Simulation summary

PBEsol gives CaCl2 in Fm-3m, cubic (remark: doubtful: two programs disagree under PBEsol) a mean linear expansion coefficient α at room temperature of 25.85 ppm/K. When CaCl2 (Pnnm) is measured, the linear thermal expansion coefficient is 22.3 10⁻⁶/K (300 to 463 K).

PBEsol gives Sn2Mg2Sr in I4/mmm, tetragonal a B0 of 42 GPa.

PBEsol predicts that Sn4AgCo in P4/mmm, tetragonal (remark: without LO-TO splitting) has a top zone-centre optical mode of 173 cm^-1.

MS2 gives delta-SnAu (+1% uniaxial deformation along [0001]) a V/N of 22.4 Å³ per atom. Experiment gives unstrained SnAu (P63/mmc) a volume of 22.35 Å³/atom (diffraction).